## monoclinic MgB$_{2}$O$_{4}$ (space group C2/c, No. 15)
Boltzmann equation in the hybrid HSE06 results
fractional contribution of the wave-like channel to κ$_{ph}$ at T = 300 K (BTE, HSE06 force constants): 3.00 %
ratio of the largest to the smallest principal lattice thermal conductivity at 300 K calculated with the HSE06 hybrid functional: 2.5
smallest principal value of the lattice thermal conductivity tensor at 300 K (HSE06): 11.32 W/m-K
mean relative phonon linewidth at 300 K (HSE06): 0.9 %
HSE06-BTE ⟨κ$_{l}$⟩ at 300 K: 19.03 W/m-K

## triclinic Sc$_{4}$Hf$_{3}$O$_{12}$ (space group P$\bar{1}$, No. 2)
Boltzmann equation in the hybrid HSE06 results
fractional contribution of the wave-like channel to κ$_{ph}$ at T = 300 K (BTE, HSE06 force constants): 25.93 %
ratio of the largest to the smallest principal lattice thermal conductivity at 300 K calculated with the HSE06 hybrid functional: 1.33
smallest principal value of the lattice thermal conductivity tensor at 300 K (HSE06): 2.60 W/m-K
mean relative phonon linewidth at 300 K (HSE06): 3.4 %
HSE06-BTE ⟨κ$_{l}$⟩ at 300 K: 2.97 W/m-K

## tetragonal V$_{2}$SiO$_{5}$ (space group I4$_{1}$/amd, No. 141)
Boltzmann equation in the hybrid HSE06 results
fractional contribution of the wave-like channel to κ$_{ph}$ at T = 300 K (BTE, HSE06 force constants): 5.82 %
average phonon broadening relative to mode frequency at 300 K from the BTE with the HSE06 hybrid functional: 1.40 %

## chalcopyrite CuAlS$_{2}$
Boltzmann equation in the hybrid HSE06 results
fractional contribution of the wave-like channel to κ$_{ph}$ at T = 300 K (BTE, HSE06 force constants): 2.23 %
κ$_{ph}$ anisotropy ratio (max/min, 300 K, HSE06-BTE): 1.02
κ$_{L}$ along the lowest-κ direction at 300 K (HSE06, BTE): 5.99 W/m-K
average phonon broadening relative to mode frequency at 300 K from the BTE with the HSE06 hybrid functional: 2.58 %
average lattice thermal conductivity at 300 K (HSE06): 6 W/m-K

## trigonal BiNiIO$_{6}$ (space group P$\bar{3}$1c, No. 163)
Boltzmann equation in the hybrid HSE06 results
fractional contribution of the wave-like channel to κ$_{ph}$ at T = 300 K (BTE, HSE06 force constants): 8.40 %
average phonon broadening relative to mode frequency at 300 K from the BTE with the HSE06 hybrid functional: 1.67 %

## triclinic Li$_{2}$W$_{2}$O$_{7}$ (space group P$\bar{1}$, No. 2)
Boltzmann equation in the hybrid HSE06 results
fractional contribution of the wave-like channel to κ$_{ph}$ at T = 300 K (BTE, HSE06 force constants): 8.26 %
κ$_{ph}$ anisotropy ratio (max/min, 300 K, HSE06-BTE): 1.97
κ$_{L}$ along the lowest-κ direction at 300 K (HSE06, BTE): 3.03 W/m-K
average phonon broadening relative to mode frequency at 300 K from the BTE with the HSE06 hybrid functional: 2.59 %
HSE06-BTE ⟨κ$_{l}$⟩ at 300 K: 4.47 W/m-K
orientation-averaged phonon thermal conductivity at 300 K for a crystallite size of 20 nm, calculated with the HSE06 hybrid functional: 1.74 W/m-K

## maleevite (BaSi$_{2}$B$_{2}$O$_{8}$)
Boltzmann equation in the hybrid HSE06 results
fractional contribution of the wave-like channel to κ$_{ph}$ at T = 300 K (BTE, HSE06 force constants): 13.71 %
average phonon broadening relative to mode frequency at 300 K from the BTE with the HSE06 hybrid functional: 1.29 %

## monoclinic AlNbO4 (space group C2/m)
Boltzmann equation in the hybrid HSE06 results
fractional contribution of the wave-like channel to κ$_{ph}$ at T = 300 K (BTE, HSE06 force constants): 2.37 %
κ$_{ph}$ anisotropy ratio (max/min, 300 K, HSE06-BTE): 1.45
κ$_{L}$ along the lowest-κ direction at 300 K (HSE06, BTE): 15.03 W/m-K
average phonon broadening relative to mode frequency at 300 K from the BTE with the HSE06 hybrid functional: 1.32 %
HSE06-BTE ⟨κ$_{l}$⟩ at 300 K: 17.38 W/m-K
orientation-averaged phonon thermal conductivity at 300 K for a crystallite size of 20 nm, calculated with the HSE06 hybrid functional: 5.42 W/m-K
measured: thermal conductivity = 2 W/(m K) (polycrystal, 90.6% dense, 298 K, laser flash with DSC heat capacity)

## tetragonal YZnAsO (space group P4/nmm, No. 129)
Boltzmann equation in the hybrid HSE06 results
fractional contribution of the wave-like channel to κ$_{ph}$ at T = 300 K (BTE, HSE06 force constants): 3.02 %
κ$_{ph}$ anisotropy ratio (max/min, 300 K, HSE06-BTE): 2.26
κ$_{L}$ along the lowest-κ direction at 300 K (HSE06, BTE): 2.90 W/m-K
average phonon broadening relative to mode frequency at 300 K from the BTE with the HSE06 hybrid functional: 2.31 %
average lattice thermal conductivity at 300 K (HSE06): 5.3 W/m-K

## triclinic Cd$_{2}$B$_{2}$O$_{5}$ (space group P$\bar{1}$, No. 2)
Boltzmann equation in the hybrid HSE06 results
fractional contribution of the wave-like channel to κ$_{ph}$ at T = 300 K (BTE, HSE06 force constants): 16.87 %
κ$_{ph}$ anisotropy ratio (max/min, 300 K, HSE06-BTE): 1.52
smallest principal value of the lattice thermal conductivity tensor at 300 K (HSE06): 1.93 W/m-K
average phonon broadening relative to mode frequency at 300 K from the BTE with the HSE06 hybrid functional: 4.59 %
HSE06-BTE ⟨κ$_{l}$⟩ at 300 K: 2.37 W/m-K

## rhombohedral Li$_{2}$ZrWO$_{6}$ (space group R3, No. 146)
Boltzmann equation in the hybrid HSE06 results
fractional contribution of the wave-like channel to κ$_{ph}$ at T = 300 K (BTE, HSE06 force constants): 12.38 %
κ$_{ph}$ anisotropy ratio (max/min, 300 K, HSE06-BTE): 1.27
κ$_{L}$ along the lowest-κ direction at 300 K (HSE06, BTE): 3.54 W/m-K
average phonon broadening relative to mode frequency at 300 K from the BTE with the HSE06 hybrid functional: 3.48 %
HSE06-BTE ⟨κ$_{l}$⟩ at 300 K: 3.86 W/m-K
orientation-averaged phonon thermal conductivity at 300 K for a crystallite size of 20 nm, calculated with the HSE06 hybrid functional: 2.3 W/m-K

## SrNb2O6 (space group Pbcn)
Boltzmann equation in the hybrid HSE06 results
fractional contribution of the wave-like channel to κ$_{ph}$ at T = 300 K (BTE, HSE06 force constants): 15.17 %
κ$_{ph}$ anisotropy ratio (max/min, 300 K, HSE06-BTE): 2.21
smallest principal value of the lattice thermal conductivity tensor at 300 K (HSE06): 2.17 W/m-K
average phonon broadening relative to mode frequency at 300 K from the BTE with the HSE06 hybrid functional: 2.34 %
HSE06-BTE ⟨κ$_{l}$⟩ at 300 K: 3.24 W/m-K

## monoclinic SrMg$_{2}$Ga$_{2}$N$_{4}$ (space group Cm, No. 8)
Boltzmann equation in the hybrid HSE06 results
fractional contribution of the wave-like channel to κ$_{ph}$ at T = 300 K (BTE, HSE06 force constants): 1.98 %
ratio of the largest to the smallest principal lattice thermal conductivity at 300 K calculated with the HSE06 hybrid functional: 2
smallest principal value of the lattice thermal conductivity tensor at 300 K (HSE06): 6.56 W/m-K
mean relative phonon linewidth at 300 K (HSE06): 1.2 %
HSE06-BTE ⟨κ$_{l}$⟩ at 300 K: 8.95 W/m-K

## Zr3PdC (space group Cmcm)
Boltzmann equation in the hybrid HSE06 results
fractional contribution of the wave-like channel to κ$_{ph}$ at T = 300 K (BTE, HSE06 force constants): 1.26 %
average phonon broadening relative to mode frequency at 300 K from the BTE with the HSE06 hybrid functional: 0.59 %

## tetragonal Ga$_{3}$AlP$_{4}$ (space group I$\bar{4}$2m, No. 121)
Boltzmann equation in the hybrid HSE06 results
fractional contribution of the wave-like channel to κ$_{ph}$ at T = 300 K (BTE, HSE06 force constants): 0.00 %
κ$_{ph}$ anisotropy ratio (max/min, 300 K, HSE06-BTE): 1.01
κ$_{L}$ along the lowest-κ direction at 300 K (HSE06, BTE): 57.99 W/m-K
average phonon broadening relative to mode frequency at 300 K from the BTE with the HSE06 hybrid functional: 0.60 %
average lattice thermal conductivity at 300 K (HSE06): 58.3 W/m-K

## triclinic V$_{4}$O$_{5}$F$_{7}$ (space group P1, No. 1)
Boltzmann equation in the hybrid HSE06 results
fractional contribution of the wave-like channel to κ$_{ph}$ at T = 300 K (BTE, HSE06 force constants): 14.91 %
average phonon broadening relative to mode frequency at 300 K from the BTE with the HSE06 hybrid functional: 2.36 %

## rhombohedral GaAlSb$_{2}$ (space group R3m, No. 160)
Boltzmann equation in the hybrid HSE06 results
fractional contribution of the wave-like channel to κ$_{ph}$ at T = 300 K (BTE, HSE06 force constants): 0.12 %
κ$_{ph}$ anisotropy ratio (max/min, 300 K, HSE06-BTE): 1.07
κ$_{L}$ along the lowest-κ direction at 300 K (HSE06, BTE): 41.38 W/m-K
average phonon broadening relative to mode frequency at 300 K from the BTE with the HSE06 hybrid functional: 0.36 %
HSE06-BTE ⟨κ$_{l}$⟩ at 300 K: 43.23 W/m-K
orientation-averaged phonon thermal conductivity at 300 K for a crystallite size of 20 nm, calculated with the HSE06 hybrid functional: 4.35 W/m-K

## trirutile CoTa$_{2}$O$_{6}$
Boltzmann equation in the hybrid HSE06 results
fractional contribution of the wave-like channel to κ$_{ph}$ at T = 300 K (BTE, HSE06 force constants): 9.57 %
average phonon broadening relative to mode frequency at 300 K from the BTE with the HSE06 hybrid functional: 3.02 %

## trigonal SrGe$_{4}$O$_{9}$ (space group P321, No. 150)
Boltzmann equation in the hybrid HSE06 results
fractional contribution of the wave-like channel to κ$_{ph}$ at T = 300 K (BTE, HSE06 force constants): 30.80 %
mean relative phonon linewidth at 300 K (HSE06): 2.2 %

## Sn2O3 (space group R-3)
Boltzmann equation in the hybrid HSE06+D3 results
remark: relaxed again to a c axis 12% shorter than its try's
fractional contribution of the wave-like channel to κ$_{ph}$ at T = 300 K (BTE, HSE06 force constants): 1.10 %
average phonon broadening relative to mode frequency at 300 K from the BTE with the HSE06 hybrid functional: 1.07 %
average lattice thermal conductivity at 300 K (HSE06): 18.8 W/m-K

## monoclinic AgCd$_{2}$InS$_{4}$ (space group Cm, No. 8)
Boltzmann equation in the hybrid HSE06 results
fractional contribution of the wave-like channel to κ$_{ph}$ at T = 300 K (BTE, HSE06 force constants): 4.21 %
κ$_{ph}$ anisotropy ratio (max/min, 300 K, HSE06-BTE): 1.36
κ$_{L}$ along the lowest-κ direction at 300 K (HSE06, BTE): 1.95 W/m-K
mean relative phonon linewidth at 300 K (HSE06): 2.4 %
HSE06-BTE ⟨κ$_{l}$⟩ at 300 K: 2.22 W/m-K

## tetragonal CuInSnSe$_{4}$ (space group I$\bar{4}$, No. 82)
Boltzmann equation in the hybrid HSE06 results
fractional contribution of the wave-like channel to κ$_{ph}$ at T = 300 K (BTE, HSE06 force constants): 1.20 %
κ$_{ph}$ anisotropy ratio (max/min, 300 K, HSE06-BTE): 1.58
κ$_{L}$ along the lowest-κ direction at 300 K (HSE06, BTE): 3.71 W/m-K
average phonon broadening relative to mode frequency at 300 K from the BTE with the HSE06 hybrid functional: 1.60 %
average lattice thermal conductivity at 300 K (HSE06): 4.43 W/m-K

## monoclinic Lu$_{2}$HgO$_{4}$ (space group C2/m, No. 12)
Boltzmann equation in the hybrid HSE06 results
fractional contribution of the wave-like channel to κ$_{ph}$ at T = 300 K (BTE, HSE06 force constants): 11.00 %
κ$_{ph}$ anisotropy ratio (max/min, 300 K, HSE06-BTE): 1.41
smallest principal value of the lattice thermal conductivity tensor at 300 K (HSE06): 2.80 W/m-K
average phonon broadening relative to mode frequency at 300 K from the BTE with the HSE06 hybrid functional: 3.10 %
HSE06-BTE ⟨κ$_{l}$⟩ at 300 K: 3.35 W/m-K

## trigonal MnAs$_{2}$O$_{6}$ (space group P$\bar{3}$1m, No. 162)
Boltzmann equation in the hybrid HSE06 results
fractional contribution of the wave-like channel to κ$_{ph}$ at T = 300 K (BTE, HSE06 force constants): 2.19 %
mean relative phonon linewidth at 300 K (HSE06): 1.0 %